Calculated properties

Crystal	Space group	System	Theory	Remark	Result	lab value
LiN3	R-3m	-	PET-OMAD-S (machine-learned potential)	-	volume 10.8 Å3/atom	-
AsBi₃Se₂Te₄	Imm2	-	r2SCAN meta-GGA	-	formation energy 0.01 eV/atom	-
URh₂Ge₂	I4/mmm	+1.6% uniaxial deformation along [100]	DFT-LDA	-	D(E) averaged from about 0.4 eV below to about 0.4 eV above E_F 1.658 states/eV per atom; largest atomic spin magnetic moment 1.790 μ_B; strain-induced change in total energy 1.992 meV atom⁻¹; uniaxial tensile stress (negative in compression) 2.174 GPa	-
AlNbCN	C2/m	on the lattice of VNbCN	DFT (PBEsol)	-	calculated E_g 0.00 eV	-
Ba2MnAl2O6	R-3m	-	r2SCAN+rVV10	-	volume 15.0 Å3/atom	-
trigonal Se	P3121	-	DFT-LDA	doubtful: it relaxed to a cell whose proportions differ from the given one's by over 8%	electron effective mass m* 0.05 m₀	-
ordered InAs₀.₅P₀.₅	P4/mmm	-	DFT-LDA	doubtful: it includes the strain energy of another functional's geometry	energy relative to the ordered P4/nmm structure 5.228 meV atom⁻¹	-
Ga3Al5P7As	R3m	+0.75% biaxial strain in the (0001) plane	r2SCAN meta-GGA	-	volume 20.9 Å3/atom	-
La₆FeCoSn₂	I4mm	-3% strain along [100], no Poisson relaxation	SevenNet-l3i5 (machine-learned potential)	doubtful	strain-induced change in total energy 6.429 meV atom⁻¹; uniaxial tensile stress (negative in compression) -2.248 GPa	-
MnBr₂	P4/nbm	-	optB88-vdW	-	largest atomic spin magnetic moment 4.367 μ_B	MnBr2 (trigonal, P-3m1): ordered moment 5 μB (for Mn, 1.35 K)
AlGa₂N₃	Cmc2₁	-1.5% uniaxial deformation along [001]	GLLB-SC	-	calculated E_g 4.30 eV	AlGa2N3 (alloy, P63mc): band gap 4.09 eV (film, photoluminescence peak)
ordered Ta₁.₅Nb₀.₅O₅	Cm	(001) plane strained biaxially by +1.6%, remaining dimensions unchanged	vdW-DF-cx	doubtful	harmonic mean of the directional hole effective masses 2.229 m₀	-
ordered Ge₀.₈Si₀.₂C	Cm	-	MACE-MPA-0 (machine-learned potential)	-	Debye temperature from elastic wave velocities 592.4 K	-
Mg5NiIn	P4/mmm	+1.5% biaxial strain in the (001) plane	N12	doubtful	strain-induced change in total energy 1.264 meV atom⁻¹	-
L12 TiCo₃	-	-0.75% uniaxial deformation along [111]	EAM (force field)	-	volume 12.6 Å3/atom	unstrained TiCo3 (Pm-3m): volume 11.38 Å³/atom (diffraction)
Y2C3	I-43d	-3% uniaxial strain along [110], other dimensions held	PET-OMat-S (machine-learned potential)	-	strain-induced change in total energy 7.499 meV atom⁻¹; uniaxial tensile stress (negative in compression) -6.423 GPa	-
PbNb6O16	Amm2	-	r2SCAN+rVV10	-	formation energy -2.80 eV/atom	-
CaLaCd	I4mm	-	DFT (PBEsol)	-	compression modulus 30 GPa	-
C6H4ClP3	P-1	-	r2SCAN+D3(BJ)	-	formation energy 0.18 eV/atom	-
Sn₂Zr₂Se₇Te	Pm	-	r2SCAN+D3(BJ)	-	volume 27.1 Å3/atom	-
TiRuSi	Pnma	+1% uniaxial strain along [010]	HSE12s	doubtful: the average over energy may be far from the value at the Fermi level itself, and can even change the other way	D(E) averaged from about 0.4 eV below to about 0.4 eV above E_F 0.197 states/eV per atom	-
UAl3	Pm-3m	-	r2SCAN meta-GGA	-	volume 19.6 Å3/atom	volume 19.23 Å³/atom (diffraction)
InAu₂SnBi	C2/m	-	MACE-MPA-0 (machine-learned potential)	-	polycrystalline shear modulus in the Voigt-Reuss-Hill approximation 8.97 GPa; VRH-averaged elastic modulus E 25.42 GPa; Poisson's ratio ν_H in the Hill approximation 0.417; longitudinal sound speed in the polycrystalline material 2.436 km s⁻¹; transverse elastic wave velocity in the polycrystal 0.918 km s⁻¹; Debye temperature from elastic wave velocities 104.6 K	-
Co₄Ga₃Ge	R3	-	r2SCAN meta-GGA	doubtful	formation energy -0.14 eV/atom	-